DFT results

AgZnGaS3 (space group Cm, no. 8) by HSE06 → average volume per atom 21.2 Å^3/atom
AlIn3Ga6P10 (space group P1, no. 1) by r²SCAN → average volume per atom 21.8 Å^3/atom
AuIn2 (space group I4/mcm, no. 140) by r²SCAN → average volume per atom 22.2 Å^3/atom; vs experiment: AuIn2 (Fm-3m): volume 22.91 Å³/atom (diffraction)
Pt4Ni3PdAu4Ga4 (space group I4mm) by HSE12s → average volume per atom 14.5 Å^3/atom
La2SeF2Cl2 (space group R-3m, no. 166) by PET-MAD-S 1.6+D3(BJ) (machine-learned potential) → average volume per atom 22.2 Å^3/atom
Zn2ZrF8 (space group C2/m, no. 12) by r²SCAN → average volume per atom 12.7 Å^3/atom
Sc5Ag4Si (space group P4/mmm, no. 123) by PET-MAD-S 1.6 (machine-learned potential) → average volume per atom 19.6 Å^3/atom
InGa2B2P5 (space group R3m, no. 160) by r²SCAN → average volume per atom 17.7 Å^3/atom